DFT results

According to DFT-PBEsol, K₆Au₂SeS₃ (R3, #146) has a formation energy of -0.96 eV atom⁻¹.
According to SevenNet-0 (machine-learned potential), indium oxyfluoride (P2₁/c, #14) (remark: doubtful) has a formation energy of -1.99 eV atom⁻¹.
At the DFT-PBEsol level, TaCuAl₂ (P4/mmm, #123) shows a formation energy of -0.25 eV atom⁻¹.
According to optB86b-vdW, Ti₂RuB₂ (P4/mbm, #127) has a formation energy of -0.91 eV atom⁻¹.
At the WC level, IrBiP (P2₁/c, #14) (remark: doubtful: it includes the strain energy of another functional's geometry) shows a formation energy of -0.42 eV atom⁻¹.
At the DFT-PBEsol level, LiZn₂GaO₄ (I-42m, #121) shows a formation energy of -1.79 eV atom⁻¹.
According to SevenNet-l3i5 (machine-learned potential), YNaOS (R-3m, #166) has a formation energy of -2.30 eV atom⁻¹.
At the rev-vdW-DF2 level, CaThI₂Br₄ (C2, #5) (remark: doubtful: it includes the strain energy of another functional's geometry) shows a formation energy of -1.96 eV atom⁻¹.
According to PET-OMAD-S (machine-learned potential), Rb₂AuCuSe₂ (C2/m, #12) has a formation energy of -0.67 eV atom⁻¹.
At the vdW-DF-cx level, kesterite Cu2ZnGeS4 (I-4) (remark: doubtful: it includes the strain energy of another functional's geometry) shows a formation energy of -0.54 eV atom⁻¹.
According to RPA@r2SCAN, CuHg2AlSe4 (I-4) has a formation energy of -0.52 eV atom⁻¹.
According to vdW-DF2, K2PdF6 (P-3m1) has a formation energy of -2.39 eV atom⁻¹. As measured, K2PdF6 (P-3m1) has a formation enthalpy of -2.349 eV per atom (at 298 K, by solution calorimetry).
According to MACE-MPA-0 (machine-learned potential), Ca₅TeSe₄ (Immm, #71) has a formation energy of -1.95 eV atom⁻¹.
At the RPA@r2SCAN level, HfPdGe (F-43m, #216) shows a formation energy of -0.75 eV atom⁻¹.
According to BLYP, Ti2IrNiCu2Al2 (P-4m2) (remark: doubtful: it includes the strain energy of another functional's geometry) has a formation energy of -0.55 eV atom⁻¹.
According to PET-MAD-S 1.6+D3(BJ) (machine-learned potential), InSbSTe₂ (C2/m, #12) has a formation energy of -0.41 eV atom⁻¹.
At the DFT-HSE06 level, Ge₇Si₃ (R3m, #160) shows a formation energy of 0.01 eV atom⁻¹.
At the HSE06+D3(BJ) level, Se₂PtS₆ (C2/m, #12) shows a formation energy of 0.00 eV atom⁻¹.
At the PET-OMat-S (machine-learned potential) level, MgZr₃Ti₂ (P4/mmm, #123) shows a formation energy of 0.02 eV atom⁻¹.
At the DFT-HSE06 level, SrAgI2Br (C2) shows a formation energy of -1.42 eV atom⁻¹.
At the TM level, PdRh₂ (I4/mmm, #139) shows a formation energy of 0.06 eV atom⁻¹.
At the AM05 level, Ta₂W₂MoN₅ (P3m1, #156) shows a formation energy of -0.88 eV atom⁻¹.
At the SevenNet-l3i5 (machine-learned potential) level, CdIn₄Sb₄Se (R3m, #160) shows a formation energy of -0.22 eV atom⁻¹.
According to r2SCAN+SOC, Zn3Al (R-3m) has a formation energy of 0.03 eV atom⁻¹.